DFT results

Compound  Space group  System  measured  Method  Volume [Å^3/atom]
CsAs4N3O6  P6/mmm, No. 191  -  -  rev-vdW-DF2  18
Sr3Ga3Ge2TaO14  P321, No. 150  +1% (0001) biaxial strain  -  r2SCAN+D3(BJ)  14
Ba2MnO3  P-3m1, No. 164  at 8 gigapascals  Ba2MnO3 (Cc) at ambient pressure: volume = 17.88 Å³/atom (diffraction)  DFT-PBEsol  16
Sr2Zn3Ge5  P-4m2, No. 115  -  -  PET-MAD-S 1.6 (machine-learned potential)  21
NaCrHfTe4  Cm, No. 8  ferromagnetic (110) sheets with alternating magnetization  -  DFT (r2SCAN)  31
GeClF3  Cmc2_1, No. 36  at 4 gigapascals  -  rVV10  15
Sc3In3SnSe8  R-3m, No. 166  -  -  DFT-PBEsol  26
PbZn4Se5  I4/mmm  -  -  SCAN  21
Ag3CuS2  I4_1/a, No. 88  +0.8% (001) biaxial strain  unstrained Ag3CuS2 (I41/amd): volume = 18.41 Å³/atom (diffraction)  DFT (r2SCAN)  19
SnZnTe2  P6_3mc, No. 186  -  -  r2SCAN+rVV10  33
Li3VO4  P2/c  -  Li3VO4 (Pmn21): volume = 10.65 Å³/atom (diffraction)  DFT (r2SCAN)  8
KHgTe  C2/m, No. 12  -  -  DFT-PBEsol  35
LaO2  Fm-3m, No. 225  -  -  hybrid DFT (HSE06)  16
rock-salt SnSe  Fm-3m  -  volume = 27.27 Å³/atom (diffraction)  DFT (LDA)  26
ordered C2Se0.5S2.5  Pc, No. 7  at 2 gigapascals  -  r2SCAN+D3(BJ)-ATM+SOC  18
MgSnP2O8  C2/m  -  -  r2SCAN-L  11